formula & symmetry & system & theory & remark & result & experiment \\
\hline
Lu₂O₅Sr₂ & P4/mmm & - & HSE06 hybrid DFT & - & formation energy -3.1 eV per atom & - \\
AgCsO & I4/mmm & cell parameters taken from CsAuO & PET-OMAD-S (machine-learned potential) & - & K_0 27 GPa & - \\
Ge₂HfNiPd₂ & P4̄m2 & cell parameters taken from TiPd₂NiGe₂ & DFT-LDA & - & N(E) within ~0.2 eV of E_F 0.665 states/eV per atom & - \\
ScAg3As2O8 & C2/m & +2.4% biaxial strain in the (100) plane, other dimensions held & DFT (PBEsol) & doubtful & direction-averaged hole mass m_h (harmonic mean) 3.231 m_0 & - \\
Co₂Mn₃Ni₂Pt & Fmmm & - & DFT (PBEsol) & doubtful & K_0 214 GPa & - \\
Br₂Cl₄Cs₂S & I4/mmm & - & r2SCAN meta-GGA & - & direction-averaged hole mass m_h (harmonic mean) 1.992 m_0; G_H 7.08 GPa; Young's modulus (Voigt–Reuss–Hill average) 17.89 GPa; elastic modulus C11 23.88 GPa; elastic modulus C12 6.33 GPa & - \\
O₃SnSr & Imma & - & LMBJ & - & electron band mass 0.37 m_0 & - \\
Cl₃GeH₄N & R3 & - & rev-vdW-DF2 & - & theoretical bandgap energy 2.0 eV & - \\
CuDyOSe & P4/nmm & (100) biaxial strain, ε = -1.5% & DFT (PBEsol) & - & cell parameter along the c axis 8.446 Å; ρ 8.559 g/cc; mean distance to the closest neighbouring atom 2.337 Å; shortest O–neighbor distance in the first coordination shell 2.216 Å; distance from O to its farthest first-shell neighbor 2.234 Å; ε_⊥ (normal to the (100) plane) 0.622 % & unstrained CuDyOSe (P4/nmm): a = 3.885, c = 8.701 Å (powder X-ray diffraction) \\
PbSe₂Sn₂Te & P3m1 & - & PET-OMAD-S (machine-learned potential) & - & cell volume per atom 29 Å^3/atom & - \\
C₂H₃AuClN & P2₁/m & P = 0.5 GPa & r²SCAN+D3(BJ) & doubtful & electron band mass 1.05 m_0 & - \\
Ca₆La & R3̄ & - & HSEsol & - & theoretical bandgap energy 0.0 eV & - \\
AuZn₅ & Cmmm & - & HSE06 hybrid DFT & doubtful: it includes the strain energy of another functional's geometry & formation energy -0.1 eV per atom & - \\
NbSe & P4/nmm & - & LAK & doubtful & mean Fermi velocity ⟨v_F⟩ 3.883 10⁵ m/s & - \\
AsB₆P₂Sb₃ & P3m1 & - & HSE06 hybrid DFT & - & cell volume per atom 15 Å^3/atom & - \\
AgCo₂Ti & P4/mmm & - & DFT (PBEsol) & - & longitudinal acoustic velocity (polycrystalline average) 6.034 km s⁻¹; speed of sound (shear waves, polycrystal) 3.333 km s⁻¹; Debye temperature from elastic constants 474.8 K & - \\